First-principles data

rVV10 predicts that an atomically thin sheet of 2H-WTe<sub>2</sub> (1 layer) has an average electron effective mass of 0.32 m0.
PBE gives a Zn atom occupying an Al lattice site (site 2 of 3) in Al3 Ga1 O6 (R3) (1 in 12) a theoretical width of the largest electronic gap close to E<sub>F</sub> of 4.104 eV and a theoretical energy separation between the highest filled and lowest empty states of 0.000 eV. When Al3 Ga1 O6 (alloy, R-3c) is measured, the band gap is 7.88 eV (film, XPS energy-loss onset).
PBE+D3(BJ) gives an atomically thin sheet of In2 S1 Se1 (Cm) (1 layer) (remark: doubtful) an ionization energy of 6.2 eV.
rev-vdW-DF2 predicts that an atomically thin sheet of Bi3 Ge2 Sb1 Te8 (Pm) (1 layer) has a mean nearest-neighbour (NN) spacing of 3.011 Å, a thickness between the outermost atoms of 11.05 Å, a lattice parameter a of 4.317 Å and a b-axis lattice constant of 7.488 Å.
r2SCAN predicts that Mg1 N2 Si1 (R3m) has a cell volume per atom of 11 Å³ per atom.
r2SCAN predicts that neutral N at an interstitial site in B1 Ni2 (I4/mcm) (24-atom cell, Ni-rich) (remark: doubtful: it includes the strain energy of another functional's geometry) has a formation energy of 1.6 eV.
PBEsol predicts that the (11-20) surface plane of Ge3 Si2 Sn1 (P3m1) (6.1 Å film, hydrogen-capped) has an electron affinity (EA) of 3.3 eV.
PBEsol gives the (010) surface plane of Pt1 Si1 Ti1 (Pnma) (5.7 Å film) a work function φ of 4.7 eV.
PBEsol gives the (101) surface plane of t-ZrO<sub>2</sub> (11.8 Å film) a mean nearest-neighbour (NN) spacing of 2.070 Å, a distance between the top and bottom atomic planes of the slab of 10.45 Å and a minimum interatomic distance of 2.042 Å.
rigid-ion Morse (force field) predicts that O6 Sn1 Sr2 Zr1 (C2/m) has a Voigt–Reuss–Hill shear modulus of 76.16 GPa, a VRH-averaged elastic modulus E of 196.5 GPa, an ω<sub>max</sub>(Γ) of the simulation cell of 899.2 cm⁻¹ and a formation energy referenced to the Imma phases of SrSnO<sub>3</sub> and SrZrO<sub>3</sub> of 0.863 meV/atom.
LDA gives the (010) surface plane of Cd1 O2 Zn1 (Pmc2<sub>1</sub>) (18.2 Å film) a theoretical band-gap energy of 0.4 eV.
PBE gives Hf1 O8 Si2 Sn1 (I-4m2) a cell volume per atom of 11 Å³ per atom.
PET-OMat-S (machine-learned potential) gives HfZr7C5N3 (Cm) a formation energy from the elements of -1.3 eV atom⁻¹.
r2SCAN+D4 gives an atomically thin sheet of Bi1 Sb1 Te3 (P2/m) (2 layers) an average electron effective mass of 0.10 m0.
PBEsol gives the (10-10) surface plane of hexagonal close-packed Ru (4.7 Å film) a work function φ of 5.0 eV. Measurements on it find a work function of 4.6 eV (single crystal, (10-10) face, recommended from several methods).
PBE gives a neutral Ge vacancy in SrPd2Ge2 (I4/mmm) (25-atom cell, from the pure elements) a formation energy of 1.7 eV.
r2SCAN gives a neutral K vacancy in As1 Hg1 K1 (P6<sub>3</sub>/mmc) (24-atom cell) a mean radial displacement of the defect's first coordination shell (positive outward) of -0.021 Å and a maximum displacement of a host atom from its unrelaxed position of 0.114 Å.
r2SCAN predicts that the (110) surface plane of Mg1 O1 (Fm-3m) (10.4 Å film) has a surface energy γ of 2.5 J/m^2. Measurements on Mg1 O1 (Fm-3m) find a mean surface energy of 1 J/m² (298 K).
mBJ gives Sr2HfTiO6 (I4/m) (remark: doubtful) an average electron effective mass of 1.12 m0.
PBE gives the (001) surface plane of Mo5 W2 (C2/m) (15.7 Å film) a mean nearest-neighbour (NN) spacing of 2.663 Å, a distance between the top and bottom atomic planes of the slab of 14.52 Å and a minimum interatomic distance of 2.569 Å.
WC gives Hf1 O4 W1 (Cmmm) a DOS within ~0.2 eV of E<sub>F</sub> of 0.732 states/eV per atom.
PBE gives the (111) surface plane of L12 TiPt<sub>3</sub> (11.3 Å film) (remark: doubtful: it includes the strain energy of another functional's geometry) a surface energy γ of 1.6 J/m^2.
PBEsol predicts that Al2 Ga2 Ge1 O8 (C2/m) has an average electron effective mass of 0.33 m0.
PBE predicts that the (001) facet of hübnerite (MnWO₄) (5.0-Å-thick slab) has a largest local spin magnetic moment μ<sub>spin</sub> of 4.465 μ_B.